Simulation summary

## trigonal InAlN2 (P3m1)
PBE+D4 results
computed maximum gap around the Fermi energy: 1.033 eV
computed HOMO-LUMO gap: 1.033 eV
experiment: Al0.5In0.5N (alloy, wurtzite, P63mc): optical gap 2.56 eV (film, sputtered on sapphire, degenerate n-type 10^20-10^21 cm-3, Burstein-Moss shifted)

## rhombohedral InTe (R3m)
HSE06@PBE results
computed band-gap energy: 0.66 eV
experiment: InTe (I4/mcm): band gap 0.22 eV (polycrystal, optical absorption)

## ZrSSe, neutral Zr vacancy (next to 2 S and 4 Se) in a sheet, 36-atom cell
GFN1-xTB (tight binding) results
computed maximum gap around the Fermi energy: 0.838 eV
computed HOMO-LUMO gap: 0.838 eV

## tolbachite (CuCl2) (C2/m), 2D sheet, 4 layers thick
r²SCAN+D3(BJ) results
maximum site-projected spin moment: 0.578 μB

## tetragonal BaFe2As2
r²SCAN+rVV10 results
formation enthalpy: -0.45 eV per atom

## monoclinic In2Al5GaN2As6 (Cm)
PBE results
V/N: 21.2 Å3/atom

## monoclinic KSbO2(001) (C2/c), thickness t = 11.5 Å
PBE+D3(BJ) results
remark: doubtful: it includes the strain energy of another functional's geometry
surface energy per unit area: 0.49 J/m²

## Janus SnSSe, 2D sheet, 2 layers thick
PBE+D3(BJ) results
cleavage energy Ecl: 0.36 J/m²

## Ca3Au (Pnma), (010) surface, 14.6 Å film
r2SCAN results
work function: 2.73 eV

## tetragonal Zr2TiN3(001) (I4/mmm), thickness t = 6.8 Å
PBE results
mean NN distance: 2.174 angstrom
extent of the slab's atomic coordinates along the surface normal: 4.574 angstrom
smallest interatomic separation: 2.094 angstrom

## orthorhombic Si5C (Imm2), Vac_C^{0} center, 30-atom cell, Si-rich growth conditions
LDA results
remark: doubtful: it includes the strain energy of another functional's geometry
formation energy: 2.06 eV

## trigonal Ca2NH (P-3m1), Vac_H^{0} center, supercell of 36 atoms
PBEsol results
cell spin magnetic moment: 1 μB
maximum site-projected spin moment: 0.029 μB

## tetragonal LaIrSi3 (I4mm), Vac_Ir^{0} center, 25-atom host supercell, chemical potentials taken from the elemental phases
optB88-vdW results
remark: doubtful: it includes the strain energy of another functional's geometry
formation energy: 3.47 eV

## hexagonal Ta3Mn3Sn2 (P-6m2)
PET-OMat-S (machine-learned potential) results
B0: 116 GPa

## tetragonal Zr3Ga2 (P4/mbm)
LDA results
DOS within ~0.2 eV of EF: 1.058 states/eV per atom

## trigonal HfTa2C3(10-10) (P-3m1), thickness t = 5.5 Å
r2SCAN results
DOS within ~0.2 eV of EF: 0.429 states/eV per atom

## trigonal Ga3Al5P8 (P3m1), Si_P center (next to 2 Al and 2 Ga), 1 of 16 replaced
HSE03 results
computed maximum gap around the Fermi energy: 1.569 eV
computed HOMO-LUMO gap: 0.000 eV

## NiAs-type PtSb (P63/mmc), (10-10) surface, 3.7 Å film
PET-OMAD-S (machine-learned potential) results
surface energy per unit area: 0.68 J/m²

## Th2Cu, (101) thin film, ca. 9 Å thick, outermost copper exchanged for gold
LDA results
work function: 3.63 eV

## Nb3SnSe5S3, sheet
GFN1-xTB (tight binding) results
DOS within ~0.4 eV of EF: 0.783 states/eV per atom

## InS, P_S center in a sheet, 5.56% P substitution
PBEsol results
cell spin magnetic moment: 1 μB
maximum site-projected spin moment: 0.179 μB

## tetragonal AlSb (I-4m2), Sb_Al^{0} center, Al-rich chemical potentials, 54 atoms per supercell, biaxial ε∥ = +1.6% in (001)
WC results
remark: doubtful: it includes the strain energy of another functional's geometry
formation energy: 2.00 eV

## Bi2SbSe3 (P-3m1), Pb substituting for Sb, 1 in 4
PBEsol results
substitution energy: -0.70 eV

## orthorhombic SiO2(110) (C2221), thickness t = 12.9 Å
MACE-MPA-0+D3(BJ) (machine-learned potential) results
surface energy per unit area: 1.77 J/m²
experiment: SiO2 (phase not stated): mean surface energy 0.3 J/m²

## MnP, (100) thin film, ca. 8 Å thick, outermost phosphorus exchanged for tellurium
LDA results
work function: 4.63 eV

## Sb2SeTe2 (R3m)
HSE06@PBE results
computed band-gap energy: 0.22 eV
experiment: Sb2SeTe2 (alloy, R-3m): band gap 0.24 eV (300 K, infrared transmission)

## Ag2CoSn (P4/nmm), (100) surface, 4.1 Å film
PBE results
computed band-gap energy: 0.00 eV

## α-Li3N(10-10), thickness t = 18.8 Å
HSE06@PBE results
remark: doubtful: the cell may not be fully relaxed
computed lowest direct band-gap energy E_dir: 2.090 eV

## orthorhombic CdZnSnO4 (Pmc21), N_O center (site 1 of 4), 12.5% N substitution
LDA+U results
remark: doubtful: the k-mesh, or the interpolation on it, may be too coarse
cell spin magnetic moment: 1.029 μB

## wurtzite CdSe(10-10), thickness t = 3.8 Å
PBE results
mean NN distance: 2.600 angstrom
extent of the slab's atomic coordinates along the surface normal: 1.889 angstrom
smallest interatomic separation: 2.600 angstrom

## trigonal MgHg3S2O2 (P3m1)
r²SCAN+D4 results
highest phonon frequency at q = 0 for the cell used in the calculation: 452.7 cm-1

## Bi2Sb4Se6Te3 (C2/m)
PBE+D3(BJ) results
electron effective mass m*: 0.11 m0